First-principles data

PBE+D3(BJ) predicts that cubic CdS in F-43m, No. 216 has a compression modulus of 59 GPa. Experimentally, CdS (greenockite, P63mc) has a bulk modulus of 62.7 GPa (single crystal, 298 K, adiabatic).
PET-OMat-S (machine-learned potential) gives CoPtPdAg in Pmmm, No. 47 a compression modulus of 147 GPa.
PBE gives 2H-SiC in P63mc a compression modulus of 215 GPa. In experiments on SiC (β (cubic), F-43m), the bulk modulus is 224 GPa.
SevenNet-l3i5 (machine-learned potential) predicts that Ba2Sc2CAs2 in P-6m2 has a compression modulus of 54 GPa.
PET-OMat-S (machine-learned potential) predicts that Al3Sb2Bi in I-4m2 has a compression modulus of 45 GPa.
PET-OMat-S (machine-learned potential) gives TiHfGe2Si2 in C2 a compression modulus of 121 GPa.
PBEsol gives fcc Co a compression modulus of 244 GPa. In experiments on it, the bulk modulus is 182 GPa (300 K).
PBE gives YInN2 in R-3m a compression modulus of 156 GPa.
LDA gives orthorhombic BaCl2 a compression modulus of 43 GPa. In the lab, it shows a bulk modulus of 47.2 GPa.
rigid-ion Morse (force field) gives LiNbO3-type MgTiO3 in R3c a compression modulus of 195 GPa. Experimentally, MgTiO3 (R-3) has a bulk modulus of 161 GPa (single crystal, high-pressure single-crystal X-ray diffraction).
SevenNet-l3i5+D3(BJ) (machine-learned potential) gives TiSi4C5 in R3m, No. 160 a compression modulus of 177 GPa.
SevenNet-0 (machine-learned potential) gives B3Al2Sb5 in Imm2 a compression modulus of 78 GPa.
MACE-MPA-0 (machine-learned potential) predicts that MgSi2O4 in Imma, No. 74 has a compression modulus of 98 GPa.
SevenNet-l3i5 (machine-learned potential) gives InGaAl2O6 in R3, No. 146 a compression modulus of 196 GPa.
SevenNet-l3i5 (machine-learned potential) gives GaAl2B3N6 in P3m1, No. 156 a compression modulus of 223 GPa.
PET-MAD-S 1.6 (machine-learned potential) predicts that TaNb2C3 in Immm has a compression modulus of 230 GPa.
PET-MAD-S 1.6 (machine-learned potential) predicts that Al2AsSb in P3m1, No. 156 has a compression modulus of 58 GPa.
MACE-MPA-0 (machine-learned potential) gives LiLaSb2O7 in I-4m2, No. 119 a compression modulus of 66 GPa.
PBE predicts that BN in F-43m has a compression modulus of 372 GPa. In experiments on BN (F-43m), the bulk modulus is 369 GPa (cubic).
PET-OMat-S (machine-learned potential) gives InGa3N2As2 in Amm2, No. 38 a compression modulus of 84 GPa.
PBEsol predicts that full-Heusler Co2ZrGa in Fm-3m has a compression modulus of 183 GPa.
MACE-MPA-0 (machine-learned potential) gives TiFe2C in Fm-3m, No. 225 a compression modulus of 429 GPa.
PBE+D3(BJ) predicts that cubic CdSe in F-43m, No. 216 has a compression modulus of 50 GPa. In the lab, CdSe (P63mc) shows a bulk modulus of 53.2 GPa (ultrasonics).
PET-OMat-S (machine-learned potential) predicts that CaNiCl5 in C2/c, No. 15 has a compression modulus of 27 GPa.
SevenNet-l3i5 (machine-learned potential) gives Ta2NbPAs2 in Pm, No. 6 a compression modulus of 137 GPa.
rigid-ion Morse (force field) gives cubic BaTiO3 in Pm-3m a compression modulus of 163 GPa. Measurements on it find a bulk modulus of 200 GPa (cubic perovskite).
MACE-MPA-0 (machine-learned potential) gives Ga2AlSb3 in Imm2, No. 44 a compression modulus of 51 GPa.
PBEsol gives Cs2NaAlCl6 in Fm-3m, No. 225 a compression modulus of 24 GPa.
PBEsol predicts that hcp Re in P63/mmc, No. 194 has a compression modulus of 393 GPa. As measured, it has a bulk modulus of 372 GPa (298 K, isothermal).
PET-OMat-S (machine-learned potential) predicts that Sc3CoB2C2 in Imm2, No. 44 has a compression modulus of 154 GPa.
GFN1-xTB (tight binding) gives Sn2Si3Ge5 in Imm2, No. 44 a compression modulus of 73 GPa.
PET-OMat-S+D3(BJ) (machine-learned potential) predicts that InGa3S4 in P3m1, No. 156 has a compression modulus of 33 GPa.